Measurements on Na4FeO3 (Cc) find a volume of 14.99 Å³/atom (diffraction). r²SCAN predicts that orthorhombic Na4FeO3 (sodium iron oxide) [Pmmn, No. 59] has a cell volume per atom of 16.5 A^3/atom.
HSE predicts that Pb2ThSi2O8 [P3] has a calculated minimum direct band gap of 4.17 eV.
r²SCAN+rVV10 predicts that KBiHfS4 [P21/m] has a heat of formation of -1.32 eV/atom.
r²SCAN predicts that A-site-ordered perovskite NaCu3V4O12 has a maximum atomic magnetic moment μ_max of 0.50 μB, a spontaneous magnetization of 0.00 T and a magnitude of the spin polarization at the Fermi level of 100 %.
r²SCAN predicts that rhombohedral Sc3Pt2 intermetallic [R-3, No. 148] has a heat of formation of -1.11 eV/atom.
the free ion's multiplets predicts that tetragonal EuAsO4 [I4_1/amd, No. 141] has an effective paramagnetic moment μ_eff of the isolated f-electron ion at room temperature of 3.1 μB.
r²SCAN linear response, mean field predicts that tetragonal K2NiBr2Cl2 [I4/mmm, No. 139] has a linear-response MFA antiferromagnetic transition temperature T_N of 511 K.
GGA-PBE predicts that hexagonal TiBe2H2 (titanium beryllium hydride) [P6/mmm, No. 191] has a K0 of 134 GPa.
r²SCAN+rVV10 gives monoclinic Na5TaO5 (sodium tantalum oxide) [C2/c, No. 15] a K0 of 64 GPa.
r²SCAN predicts that orthorhombic LuNi2Si (lutetium nickel silicide) [Cmcm, No. 63] has a net spin moment of 0.00 μB/atom.
r²SCAN predicts that monoclinic Cu3HgS3 (copper mercury sulfide) [Pm, No. 6] has a calculated density of 5.89 g/cm³, a decomposition energy (negative if stable) of 43 meV atom⁻¹, a cohesive energy of 3.22 eV/atom and a density of states at the Fermi level of 0.27 per eV per atom.
r²SCAN predicts that NaSbTeO6 [P312] has a cell volume per atom of 13.4 A^3/atom.